Computed values

compound; symmetry; case; method; remark; result; measured
Pt3NiS8; R-3m; +0.8% isotropic strain within the (10-10) plane; r2SCAN+D3(BJ); -; cell volume per atom 19.3 Å³/atom; -
Cd7Se6Te; C2/m; -; PET-OMat-S (machine-learned potential); -; cell volume per atom 24.5 Å³/atom; -
C18H14O2Se2; P-1; -; GLLB-SC; -; calculated Eg (direct) 1.413 eV; -
Na4ZnP2; R-3m; -; PET-MAD-S 1.6+D3(BJ) (machine-learned potential); -; lowest q = 0 optical phonon frequency ν_opt (minus sign if imaginary) 55.89 cm^-1; -
Pt5Al7; Amm2; same cell size and shape as Ag5Al7; HSE12; -; density of electronic states g(E) within roughly 0.4 eV on either side of the Fermi level 0.302 states/eV per atom; -
Mn3Al5; Cmmm; +1.5% isotropic strain within the (001) plane; AM05; -; "density of electronic states g(E) within roughly 0.4 eV on either side of the Fermi level 0.562 states/eV per atom; highest spin magnetic moment among all atomic sites 2.439 Bohr magnetons"; -
Mn5Co; Pmmm; -; MEAM (force field); -; lowest q = 0 optical phonon frequency ν_opt (minus sign if imaginary) -91.82 cm^-1; -
Hf4FeCu3; Pmmm; -; WC; doubtful: it includes the strain energy of another functional's geometry; heat of formation -0.16 eV/atom; -
lutetium polonide (LuPo); P63/mmc; -; HISS; -; cell volume per atom 30.4 Å³/atom; LuPo (Fm-3m): volume = 29.20 Å³/atom (diffraction)
NaLiSnTeO6; R3; -; SevenNet-l3i5 (machine-learned potential); -; lowest q = 0 optical phonon frequency ν_opt (minus sign if imaginary) 126.9 cm^-1; -
Ti2AlN MAX phase; -; +1.5% isotropic strain within the (11-20) plane; LDA; -; calculated band gap Eg 0.00 eV; unstrained Ti2AlN (MAX phase, P63/mmc): band gap = 0 eV (a metal, no gap)
Ge2H12Ga2N2; P21/c; -; r2SCAN+rVV10; -; calculated band gap Eg 3.94 eV; -
Y4BiS3; I4/mmm; -; GGA-PBEsol; -; calculated band gap Eg 0.00 eV; -
Y2STeH2; P-3m1; -; LDA; -; cell volume per atom 16.2 Å³/atom; -
Nb4ZnAlC2; P-6m2; -; r²SCAN; -; "a 3.128 Å; c-axis lattice parameter 13.77 Å; D_calc 6.946 g/cm³; nearest-neighbor distance averaged over all atoms 2.346 Å"; -
C2N4O4Te3; C2/c; under an applied pressure of 3 GPa; r2SCAN+D3(BJ); -; cell volume per atom 15.2 Å³/atom; -